DFT results

* CuBe₂P₂N₅ (C222₁), (061)-oriented surface: r2SCAN (remark: may be polar) surface energy 1.83 J/m2
* BeB2 (P6/mmm), (0001) surface: r2SCAN+rVV10 surface energy 0.80 J/m2
* Ba₄Ga₂O₇ (P2₁/c): HSE06 calculated least direct gap 5.07 eV
* NaLi₂NbSi₄O₁₂ (P2₁): HSE06 calculated band gap 6.02 eV
* AgAu₂NbTe₄ (P-42m), (111)-oriented surface: r2SCAN+rVV10 (remark: may be polar) surface energy 0.58 J/m2
* LiCdAlP₂ (I2₁2₁2₁): r2SCAN density 3.57 g/cm³, energy above competing phases 42 meV/atom, cohesive energy 3.20 eV/atom
* Cs2MgIr8Al5Ge2 (I4/mmm): r2SCAN+rVV10 net moment 0.00 μB/atom
* Ca₂Ga₂O₅ (Ima2): r2SCAN volume 12.1 Å³/atom
* LaZr₂N₃ (P-3m1): r2SCAN density 7.33 g/cm³, energy above competing phases -7 meV/atom, cohesive energy 6.78 eV/atom, states at Fermi level 0.29 per eV per atom
* Al₄SnTe₄ (I-4): r2SCAN net moment 0.00 μB/atom
* Ga₂Al₄CrV₄SiO₂₄ (P1): r2SCAN bulk modulus 100 GPa
* TaIrSn (P4₂/mmc): HSE06 calculated band gap 1.04 eV; vs measured: TaIrSn (F-43m): optical gap 2.4 eV (diffuse reflectance)
* FrLi₂Al₆Sb₃Te₆ (P-4m2): r2SCAN shear modulus 19 GPa, Young's modulus 48 GPa
* Mg₂V₂C (P-3m1), (0001)-oriented surface: LDA work function 4.24 eV
* Ba₈Lu₃HfTa₄O₂₄ (Pm-3m), neutral missing oxygen atom (VO): r2SCAN change of the net moment by a vacancy 0.99 μB
* LaSe₂ (P2₁/c): the study of doping limits (r2SCAN+rVV10, against HSE06's band edges) p-type doping limit above the valence-band top -0.71 eV
* V₂Tc (Cmmm): r2SCAN shear modulus 97 GPa, Young's modulus 257 GPa
* Sc₄TaGe₃ (I4/mcm): PBEsol energy of formation -0.79 eV/atom
* LaInS3 (Pnma): r2SCAN energy of formation -1.63 eV/atom
* MgGaAlO4 (Imma): r2SCAN density 4.43 g/cm³, energy above competing phases 34 meV/atom, cohesive energy 5.59 eV/atom
* ZrTi3Si4 (Pmmn): r2SCAN density 4.64 g/cm³, energy above competing phases 27 meV/atom, cohesive energy 5.62 eV/atom, states at Fermi level 0.31 per eV per atom
* CsNi₂Si₂ (I4/mmm): r2SCAN density 4.58 g/cm³, energy above competing phases 231 meV/atom, cohesive energy 4.02 eV/atom, states at Fermi level 0.50 per eV per atom
* Cu₂₄Al₇Te (Pm-3m), Te as a dilute alloying solute: r2SCAN heat of solution of the dopant 1.53 eV, heat of solution of the dopant at saturation 2.06 eV, change of volume by one atom of the dopant 11.1 Å³, binding energy of the dopant with a vacancy 0.50 eV
* TlZnO(AsO₄) (Pnnm): HSE06 calculated band gap 2.17 eV